{"formula": "rhombohedral Sb2Te3", "case": "substitutional Bi on the Te site (Bi_Te) (3-fold site), 1 of 21 replaced", "xc": "r2SCAN+D3(BJ)", "remark": "doubtful: the k-mesh, or the interpolation on it, may be too coarse", "lattice constant c [Å]": 30.97}
{"formula": "PbSnSeTe", "sg": "R3m", "case": "Sb substituting for Te, 1 in 7", "xc": "GGA-PBEsol", "remark": "doubtful: the cells may differ in a second way, such as a distortion that only some of them made, so their differences needn't come from the stated change", "lattice constant c [Å]": 21.48, "change in volume per atom [%]": -1.178}
{"formula": "KO3Br", "sg": "R3m", "xc": "r²SCAN", "remark": "doubtful", "lattice constant c [Å]": 8.197, "experiment": "a = 6.015, c = 8.142 Å (KBrO3 type)"}
{"formula": "Hf2Sn2PtSe10", "sg": "P3m1", "xc": "rev-vdW-DF2", "remark": "doubtful", "lattice constant c [Å]": 29.90}
{"formula": "tetragonal PbTiO3", "sg": "P4mm", "xc": "GGA-PBEsol", "remark": "doubtful", "lattice constant c [Å]": 4.260, "experiment": "a = 3.896, c = 4.136 Å (tetragonal perovskite type)"}
{"formula": "AgBiO2", "sg": "R-3m", "xc": "GGA-PBE", "remark": "doubtful", "lattice constant c [Å]": 19.21}
{"formula": "hexagonal GeSb4Te7", "case": "substitutional Pb on the Sb site (Pb_Sb) (site 2 of 2), 1 of 12 replaced", "xc": "rev-vdW-DF2", "remark": "doubtful", "lattice constant c [Å]": 23.78}
{"formula": "S", "sg": "P3221", "xc": "GGA-PBE", "lattice constant c [Å]": 4.422}
{"formula": "Ti2Ag", "sg": "I4/mmm", "case": "substitutional Au on the Ag site (Au_Ag), 1 of 9 replaced", "xc": "LDA", "remark": "doubtful", "lattice constant c [Å]": 11.81}
{"formula": "ordered Hg0.5Zn0.5Te", "sg": "P-4m2", "case": "substitutional Bi on the Te site (Bi_Te), dopant: Bi, 25%", "xc": "GGA-PBE", "lattice constant c [Å]": 6.703, "mean distance from the doped site to its 4 nearest neighbours [Å]": 2.812, "change in volume per atom [%]": 1.439}
{"formula": "LiOH", "sg": "P4/nmm", "xc": "rev-vdW-DF2", "remark": "doubtful", "lattice constant c [Å]": 4.272, "experiment": "a = 3.557, c = 4.349 Å (tetragonal)"}
{"formula": "GaS", "sg": "R-3m", "case": "substitutional Pb on the Ga site (Pb_Ga), 1 of 14 replaced", "xc": "PBE+D3(BJ)", "remark": "doubtful", "lattice constant c [Å]": 23.24, "change in volume per atom [%]": 3.207}
{"formula": "NaZn4As3", "sg": "R-3m", "case": "substitutional Li on the Zn site (Li_Zn) (4-fold site), dopant: Li, 25%", "xc": "GGA-PBEsol", "remark": "doubtful", "lattice constant c [Å]": 32.53}
{"formula": "hexagonal close-packed Li", "xc": "GGA-PBE", "remark": "doubtful", "lattice constant c [Å]": 5.024, "experiment": "a = 3.111, c = 5.093 Å (78 K, diffraction)"}
{"formula": "GaAlNP", "sg": "P3m1", "case": "substitutional Pb on the Ga site (Pb_Ga), dopant: Pb, 25%", "xc": "GGA-PBEsol", "lattice constant c [Å]": 5.863, "mean distance from the doped site to its 4 nearest neighbours [Å]": 2.536, "change in volume per atom [%]": 10.97}
{"formula": "BiPbP12", "sg": "P-1", "xc": "GGA-PBEsol", "remark": "doubtful", "lattice constant c [Å]": 7.068}